BaSbBr(010) surface (Fdd2, No. 43), d_slab = 5.1 Å
functional: PW91
VBM depth below vacuum: 3.46 eV

W2SSe3 (Pmn21, No. 31), atomically thin sheet, thickness of 3 layers
functional: r2SCAN+D3(BJ)
energy of cleavage: 0.49 J/m^2

Li18Si5Ge3 (P3m1, No. 156)
functional: PET-OMat-S (machine-learned potential)
transverse wave speed cT in a polycrystalline solid: 3.712 km s⁻¹
Debye temperature ΘD from the average sound velocity: 493.1 K

TiWTe8(110) surface (P422, No. 89), d_slab = 9.1 Å
functional: SevenNet-0 (machine-learned potential)
surface energy γ: 0.00 J/m^2

AlBN2(010) surface (Pmc21, No. 26), d_slab = 20.1 Å
functional: PW91
VBM depth below vacuum: 5.26 eV

NbMoCN (P3m1, No. 156), Sb incorporated on the Nb sublattice, 1-in-9 replacement
functional: DFT (PBE)
lattice parameter a: 2.940 Å
cell length c: 5.836 Å
average of the 6 shortest interatomic distances from the doping site: 2.444 Å
relative change in volume per atom: 1.490 %

Bi2Te3 (bismuth(III) telluride), atomically thin sheet
functional: DFT (PBEsol)
conduction band minimum below the vacuum level: 4.61 eV

AlInTeSe, sheet
functional: DFT-LDA
remark: doubtful
VBM depth below vacuum: 5.45 eV

HfNbC2 (P4/mmm), neutral C vacancy (next to 4 Hf and 2 Nb), 32-atom cell, from the pure elements
functional: r2SCAN meta-GGA
formation energy E_f: 1.40 eV

GaAl4P3Sb2 (R3m), (11-20) surface, 4.1 Å film
functional: DFT (PBEsol)
VBM depth below vacuum: 5.51 eV

PtSTe (P3m1), As substituting for S, 1 in 9
functional: PBE+D3(BJ)
density of states within about 0.4 eV of the Fermi energy: 0.270 states/eV per atom

hcp elemental silver(10-10) surface (P63/mmc, No. 194), d_slab = 7.4 Å
functional: DFT (PBE)
theoretical Eg: 0.00 eV
experiment: bulk Ag (Fm-3m): band gap 0 eV (a metal, no gap)